At the PBE level, Ca2WMoO8 (C2) (-0.5% biaxial strain in the (010) plane) (remark: doubtful) shows a mh* (harmonic average over directions) of 3.617 m_e.

According to GFN1-xTB (tight binding), willemite-II Si3N4 (under uniaxial strain of -2.4% in the [111] direction) (remark: doubtful) has a mh* (harmonic average over directions) of 2.289 m_e.

According to mBJ, WMoS2Se2 (Cm) (+2.4% uniaxial strain along [001]) has a mh* (harmonic average over directions) of 0.708 m_e.

According to optB86b-vdW, GeSi5C6 (P3m1) has a mh* (harmonic average over directions) of 0.615 m_e.

According to LAK, orthorhombic SnCP2H5I3 (Amm2) has a mh* (harmonic average over directions) of 0.787 m_e.

According to PBE, cubic ZnRbF3 (remark: doubtful) has a mh* (harmonic average over directions) of 1.326 m_e.

According to PBEsol, Ba2YInSe5 (Cmc21) (+3% biaxial strain in the (001) plane) has a mh* (harmonic average over directions) of 0.474 m_e, an E_strained − E_unstrained of 9.411 meV atom⁻¹ and a half-trace of the in-plane stress tensor (compression negative) of 1.751 GPa.

According to PBEsol, SnSi9 (I-4) has a mh* (harmonic average over directions) of 0.209 m_e, a Hill-averaged shear modulus GH of 56.02 GPa, a polycrystalline Young's modulus (Hill) of 138.2 GPa, an elastic modulus C11 of 151.4 GPa and an elastic modulus C12 of 48.98 GPa.

According to PBEsol, c-HfO2 has a mh* (harmonic average over directions) of 0.706 m_e, a Hill-averaged shear modulus GH of 120.7 GPa, a polycrystalline Young's modulus (Hill) of 315.4 GPa, an elastic modulus C11 of 595.8 GPa and an elastic modulus C44 of 72.49 GPa. Experiment gives HfO2 (P21/c) a shear modulus of 109.2 GPa (powder, sonic resonance at room temperature). Experiment gives HfO2 (monoclinic, P21/c) a Young's modulus of 240 GPa (298 K).

At the PBE level, rhombohedral Zn2Cd3S5 (R3m) (+2% strain along the [11-20] axis, no transverse cell relaxation) shows a mh* (harmonic average over directions) of 0.364 m_e, an E_strained − E_unstrained of 2.114 meV atom⁻¹ and a uniaxial stress σ (positive in tension) of 1.706 GPa.

According to PBEsol, orthorhombic Zr2PbSrO6 (Pmm2) (with the lattice vectors of CaPbZr2O6) (remark: doubtful) has a mh* (harmonic average over directions) of 1.981 m_e.

At the GLLB-SC level, Ta2O5 (Cmmm) (remark: doubtful) shows a mh* (harmonic average over directions) of 2.396 m_e.

At the rev-vdW-DF2 level, monoclinic GeSi3O8 (P2/m) shows a mh* (harmonic average over directions) of 1.299 m_e.

According to LDA, AgCuCr2O4 (C2/m) has a mh* (harmonic average over directions) of 1.088 m_e and a largest local magnetic moment (spin contribution) of 2.715 μB.

At the LDA level, rhombohedral Sb2SSeTe (R3m) shows a mh* (harmonic average over directions) of 0.196 m_e.

At the SCAN level, rhombohedral Sc2Se2Te (R3m) shows a mh* (harmonic average over directions) of 0.439 m_e.